Ca2Si5N8 (Cc): theory against experiment

Band gap. Experiment gives 4.96 eV (optical gap, roughly, at an unstated temperature, by diffuse reflection, on a powder) and 4.44 eV (optical gap, monoclinic). Calculations give 5.59 eV with DD-r2SCANH, 5.40 eV with GW (G0W0 from r2SCAN), 5.51 eV with an optimally tuned hybrid, 4.67 eV with HSE06 hybrid DFT, 5.40 eV with G0W0 from r2SCAN, 3.73 eV with r2SCAN+rVV10 and 3.80 eV with r2SCAN meta-GGA.